## cubic Laves phase Rh₂La
phonons alone in PBEsol, at 300 K results
electronic mean free path ℓ at T = 300 K: 7.0 nm

## MoNb [Pm3̄m]
r²SCAN results
calculated bandgap energy: 0.00 eV

## α-SnS
r2SCAN+rVV10 results
cell volume per atom: 24.6 A^3/atom
experiment: volume 24.19 Å³/atom (diffraction)

## NaLi3I4 [Pca21]
r²SCAN results
cell volume per atom: 35.3 A^3/atom

## GeTe [Pmc2₁]
r2SCAN+rVV10 results
formation energy per atom: -0.04 eV/atom
experiment: GeTe (R3m): formation enthalpy -7.8 kcal/mol (298 K)

## Cs2GeCl4 [Fmm2]
HSE results
calculated direct band gap: 2.79 eV

## TlLi₃Cl₆ [C2/m]
r2SCAN+rVV10, harmonic results
lowest Γ-point optical phonon frequency (r2SCAN, negative if imaginary): 84 cm⁻¹
r2SCAN maximum zone-center phonon frequency without the nonanalytic correction: 332 cm⁻¹
lowest wavenumber of the cell-doubling phonons calculated with r2SCAN (negative if imaginary): 37 cm⁻¹
r2SCAN most negative phonon frequency (0 if no imaginary modes): 0 cm⁻¹
maximum phonon energy ħω_max (r²SCAN): 391 cm⁻¹
avg. phonon freq. (DFT, r2SCAN): 173 cm⁻¹

## TlCsF₃ [R3̄]
r²SCAN results
formation energy per atom: -2.45 eV/atom

## InTcSc₂ [P4/mmm]
GGA-PBEsol results
logarithmically averaged phonon energy ħω_log: 12.7 meV
defect-free London length λL: 53 nm
superconducting coherence length in the clean limit: 96 nm
relative width of the superconducting gap distribution on the Fermi surface: 65 %
twice the first moment of the Eliashberg function α²F(ω): 199 meV²

## Li3Au2Ga3 [P-4m2]
GGA-PBEsol results
net spin moment: 0.00 μ_B/atom

## scheelite-type CaSeO₄
r2SCAN+rVV10 results
cell volume per atom: 12.2 A^3/atom

## La4Sb3 [I-43d]
a learned potential, Reuss's bound at 300 K, on a structure that the potential relaxed and DFT didn't results
Reuss bulk modulus at 300 K from a machine-learning interatomic potential: 61.6 GPa

## Ra₂P [Pnma]
r²SCAN results
formation energy per atom: -0.86 eV/atom

## SnCaRb₂F₆ [R3̄]
r²SCAN results
net spin moment: 0.00 μ_B/atom

## BiB3O6 [P2/c]
r²SCAN results
cell volume per atom: 11.4 A^3/atom
experiment: BiB3O6 (C2): volume 11.13 Å³/atom (diffraction)

## Rb₂S₃ [Cmc2₁]
r2SCAN+rVV10 results
volumetric mass density: 3.01 g/cc
formation energy with respect to competing phases: -43 meV atom⁻¹
cohesive energy (E_coh): 3.15 eV/atom
experiment: density 2.68 g/cm³